First-principles data

With PBE, we obtain for monoclinic Zn2Hg2S2TeSe (Pm) a mean atomic volume of 26.7 Å3/atom. With PBE, we obtain for orthorhombic ZrMo3Fe3Sn6 (Cmm2) a formation energy of -0.02 eV atom⁻¹. Calculations on monoclinic Li4Mg (C2/m) with rSCAN yield a density of states within about 0.2 eV of the Fermi energy of 0.466 states/eV per atom. With HSE06@PBE, we obtain for orthorhombic SrAl2HfO6 (Imm2) (under 3 GPa) a theoretical lowest direct bandgap of 5.929 eV. Calculations on rhombohedral Mg2PCl (R3m) with PBE+D3 yield a B_0 of 33 GPa. With r²SCAN+D3(BJ), we obtain for rhombohedral GaS (gallium(II) sulfide) (R3m) a CBM effective mass of 0.43 m_e. Calculations on wurtzite CdTe (P63mc) (+2% biaxial strain in the (0001) plane) with HSE06@PBE yield a theoretical band gap of 1.17 eV. In the lab, CdTe (P63mc) shows a band gap of 1.47 eV (film, UV-Vis absorption). Calculations on orthorhombic Cd3Se2Te (Cmc21) ((010) in-plane biaxial strain of -1%) with PBEsol yield a lattice parameter a of 4.357 Å, a b lattice parameter of 22.63 Å, a lattice parameter c of 7.248 Å, a volumetric mass density of 5.788 g cm⁻³, a mean distance to the closest neighbouring atom of 2.655 Å and a minimum distance from Cd to its nearest neighbors of 2.620 Å. With PET-OMAD-S (machine-learned potential), we obtain for hexagonal PtAu (P-6m2) ((0001) in-plane biaxial strain of +1.5%) a softest optical mode frequency at q = 0 (negative if unstable) of 40.25 cm⁻¹. With SCAN, we obtain for tetragonal CoAlCu2 (P4mm) a theoretical band gap of 0.00 eV. With PET-OMAD-S (machine-learned potential), we obtain for rhombohedral WHfCSi (R3m) (remark: doubtful: it relaxed to a cell whose proportions differ from the given one's by over 8%) a softest optical mode frequency at q = 0 (negative if unstable) of 114.1 cm⁻¹. Calculations on orthorhombic RuCo2Ni3Si3 (Amm2) with RPBE yield a theoretical band gap of 0.00 eV. Calculations on a 2D sheet of InSe (indium monoselenide) (uniaxially strained in-plane by -0.8%, normal to a shortest lattice vector) with PBEsol yield a theoretical band gap of 1.72 eV. Calculations on cubic NiCu (Pm-3m) with PBEsol (remark: doubtful) yield a density of states within about 0.2 eV of the Fermi energy of 1.194 states/eV per atom and a spin polarisation of the electronic states near the Fermi level of -53.67 %. Calculations on MnTi2S2Se2 (C2/m) with r²SCAN+rVV10 yield a DOS at the Fermi level of 0.341 states/eV per atom, a spin polarisation of the electronic states near the Fermi level of -49.92 % and a maximum local spin moment of 3.783 Bohr magnetons. Calculations on monoclinic ZrTi3Si4 (Pm) with PET-MAD-S 1.6 (machine-learned potential) (remark: without LO-TO splitting) yield a top zone-centre optical mode of 436 cm⁻¹. Calculations on GeZnO2 (P4/nmm) with LDA (remark: doubtful: it includes the strain energy of another functional's geometry) yield a formation energy of -1.20 eV atom⁻¹. With r2SCAN, we obtain for orthorhombic HfTi3CN3 (Amm2) a mean atomic volume of 10.2 Å3/atom. Calculations on monoclinic Hf2CrN3 (C2/c) with r2SCAN yield a net magnetic moment μ of 0.44 μ_B/atom. Calculations on trigonal Hg2STe (P3m1) (lattice parameters set to Cd2STe values) with PBE yield a softest optical mode frequency at q = 0 (negative if unstable) of 12.32 cm⁻¹. With PBE, we obtain for La3Pb7 (Cmmm) (remark: doubtful: it includes the strain energy of another functional's geometry) a formation energy of -0.46 eV atom⁻¹. Calculations on NbWSSe3 (P3m1) with LDA+SOC yield a density of states within about 0.2 eV of the Fermi energy of 0.462 states/eV per atom. With PBE, we obtain for Ru3Ni (P-6m2) (+1% biaxial strain in the (0001) plane) a lattice parameter a of 2.724 Å, a lattice parameter c of 8.332 Å, a volumetric mass density of 11.22 g cm⁻³, a mean distance to the closest neighbouring atom of 2.603 Å, a minimum distance from Ni to its nearest neighbors of 2.595 Å and a first-shell Ni bond distance (max.) of 2.724 Å. With PBEsol, we obtain for tetragonal PbSn4SeTe4 (I4/mmm) ((001) in-plane biaxial strain of +1%) a relative change in the (001) interplanar spacing of -0.098 %.